Calculated properties

1. wurtzite-derived Zn$_{2}$PN$_{3}$: QSGW theoretical max. energy gap near E$_{F}$ 4.970 eV, theoretical HOMO-LUMO gap 4.970 eV [expt.: band gap = 3.7 eV (powder, diffuse reflectance)]
2. trivanadium tetrasulfide (P6$_{3}$/m), N on the S site (N$_{\mathrm{S}}$) (4-fold site), 1 in 16: HSE06 N(E) within ~0.4 eV of E$_{F}$ 0.214 states/eV per atom